Crystal & Symmetry & System & measured & Theory & Result \\
\hline
Ba$_4$Zr$_3$Se$_{10}$ & I4/mmm, tetragonal & constrained to the Ba$_4$Zr$_3$S$_{10}$ lattice & - & HSE06 & calculated smallest direct gap 0.574 eV \\
BaAsO$_3$ & Fm$\bar{3}$m, cubic & - & - & SCAN+rVV10 & calculated smallest direct gap 1.902 eV \\
GeSb$_6$S$_{10}$ & R$\bar{3}$m, rhombohedral & pressure: 1 GPa & - & vdW-DF-C09 & calculated smallest direct gap 0.318 eV \\
KAlTe$_2$ & P4$_2$/m, tetragonal & (001)-plane biaxial strain: +3%, cell clamped out of plane & - & evGW0@PBEsol & calculated smallest direct gap 4.172 eV \\
KPbGeO3F & P-6m2 & - & - & WC & calculated smallest direct gap 3.026 eV \\
C$_{10}$H$_{10}$Cl$_6$IN$_2$P & C2/m, monoclinic & - & - & RS-DDH & calculated smallest direct gap 4.658 eV \\
NaSrPbNbO$_6$ & F$\bar{4}$3m, cubic & - & - & DD-PBE0 & calculated smallest direct gap 3.722 eV \\
LaTaO$_4$ & Pbca, orthorhombic & (001) plane strained biaxially by -2.4% & - & MS1 & calculated smallest direct gap 3.043 eV \\
TeS$_2$ & R$\bar{3}$m, rhombohedral & - & - & optPBE-vdW & calculated smallest direct gap 0.520 eV \\
Zn2Sb2O7 & C2/m & +2.4% uniaxial strain along [001], other dimensions held & - & GW (G₀W₀@HSE06) & calculated smallest direct gap 4.381 eV \\
AsCl5 & P63/mmc & on the lattice of SbCl5 & - & r²SCAN & calculated smallest direct gap 1.847 eV \\
YLuLa$_2$O$_6$ & P$\bar{3}$m1, trigonal & - & - & HSE06 & calculated smallest direct gap 3.698 eV; median energy of the optical transitions 9.827 eV \\
β-SnS & - & (010) plane strained biaxially by +1% & unstrained SnS (Pnma): smallest direct gap 1.23 eV (20 K, photoreflectance) & r²SCAN & calculated smallest direct gap 1.057 eV \\
HfSn$_4$S$_4$Se$_6$ & P3m1, trigonal & - & - & HSE12 & calculated smallest direct gap 1.922 eV; median energy of the optical transitions 5.806 eV \\
RuBi$_4$I$_2$ & I4/m, tetragonal & - & - & r²SCAN+D3(BJ) & calculated smallest direct gap 0.697 eV \\
RbKAgSb & P$\bar{6}$m2, hexagonal & - & - & TASK & calculated smallest direct gap 0.554 eV \\
Cs$_2$AgCoCl$_6$ & P$\bar{3}$m1, trigonal & - & - & HSE06 & calculated smallest direct gap 2.440 eV \\
CsTaCl$_6$ & C2/m, monoclinic & - & - & HSE06 & calculated smallest direct gap 4.135 eV \\
Mg$_4$TiSnO$_8$ & P$\bar{1}$, triclinic & - & - & r²SCAN & calculated smallest direct gap 3.131 eV \\
ScLaSe$_3$ & P2$_1$/m, monoclinic & - & - & r²SCAN & calculated smallest direct gap 1.207 eV \\
CSe$_2$ & P4$_2$/mnm, tetragonal & pressure: 1.5 GPa & - & r²SCAN+D3(BJ) & calculated smallest direct gap 2.044 eV \\
RbTaF6 & R-3m & - & - & DD-r²SCANH & calculated smallest direct gap 12.50 eV; median energy of the optical transitions 19.14 eV \\
BiSeBr & P21/m & - & BiSeBr (Pnma): smallest direct gap 1.54 eV (film, room-temperature photoluminescence peak) & HSE06+D3 & calculated smallest direct gap 2.308 eV \\
C$_2$H$_4$N$_2$S$_2$ & P2$_1$/c, monoclinic & pressure: 3 GPa & - & LDA & calculated smallest direct gap 2.025 eV \\
C$_3$H$_{20}$Cl$_2$N$_2$O$_5$Pt & P$\bar{1}$, triclinic & pressure: 1 GPa & - & GW (G₀W₀@r²SCAN) & calculated smallest direct gap 4.704 eV \\
In2HfZrF10 & Cm & on the lattice of In2ZrTiF10 & - & HSE06 & calculated smallest direct gap 4.213 eV \\
Ca$_2$ScO$_3$F & P4/nmm, tetragonal & constrained to the Sr$_2$ScO$_3$F lattice & - & GW (G₀W₀@r²SCAN) & calculated smallest direct gap 4.941 eV \\
C$_5$H$_5$ClIN & P2$_1$/m, monoclinic & [001] axis strained uniaxially by -2.25% & - & evGW0@PBEsol & calculated smallest direct gap 4.902 eV \\
scheelite-type LuVO4 & I41/a & - & LuVO4 (I41/amd): band gap 3.76 eV (optical absorption) & HSE06 & calculated smallest direct gap 4.300 eV \\
InAl$_4$PAs$_4$ & Imm2, orthorhombic & - & - & r²SCANh & calculated smallest direct gap 2.148 eV \\
C6H12N3OP & R3m & at 8 GPa & - & HSE12s & calculated smallest direct gap 5.811 eV; hole mass (harmonic mean over directions) 1.792 m_e \\
bromoform (CHBr$_3$) & P6$_3$, hexagonal & pressure: 4 GPa & - & mBEEF & calculated smallest direct gap 4.253 eV \\